When CaCu5-type SrCu5 is calculated with RPBE, the average volume per atom is 17.1 Å³/atom. Measurements on it find a volume of 16.21 Å³/atom (diffraction).
We ran PBEsol on orthorhombic PdNiSi2 in Pmn21, no. 31 and found that its average volume per atom is 13.3 Å³/atom.
We ran PET-MAD-S 1.6 (machine-learned potential) on monoclinic Ta2Ru2IrCo3 in C2/m, no. 12 and found that its average volume per atom is 13.4 Å³/atom.
We ran PBEsol on Ta2NbSi6 in C222 (-3% biaxial strain in the (001) plane) and found that its average volume per atom is 13.6 Å³/atom.
When monoclinic Ti5Nb2NiSi8 in Pm, no. 6 ((001) in-plane biaxial strain of +2%) is calculated with PBEsol, the average volume per atom is 14.7 Å³/atom.
When rhombohedral Zn2SSe in R3m, no. 160 (+2.4% [0001] uniaxial strain) is calculated with SevenNet-0 (machine-learned potential), the average volume per atom is 22.1 Å³/atom.
We ran PET-MAD-S 1.6+D3(BJ) (machine-learned potential) on InP in R-3m and found that its average volume per atom is 25.4 Å³/atom. Experiment gives InP (F-43m) a volume of 25.41 Å³/atom (diffraction).
When orthorhombic WPtO4 in Cmmm, no. 65 is calculated with PBEsol, the average volume per atom is 11.3 Å³/atom.
When Ti3IrSi4 in Pm (-2% uniaxial strain along [001]) is calculated with LDA, the average volume per atom is 13.8 Å³/atom.
We ran PET-OMat-S (machine-learned potential) on tetragonal Ba2F2ClI in P4mm, no. 99 and found that its average volume per atom is 28.6 Å³/atom.
We ran r2SCAN on rhombohedral KLiTa2O6 in R3, no. 146 ((0001) in-plane biaxial strain of +0.75%) and found that its average volume per atom is 12.5 Å³/atom.
When Ca2NbPbO6 in P4/mmm is calculated with MACE-MPA-0 (machine-learned potential), the average volume per atom is 14.8 Å³/atom.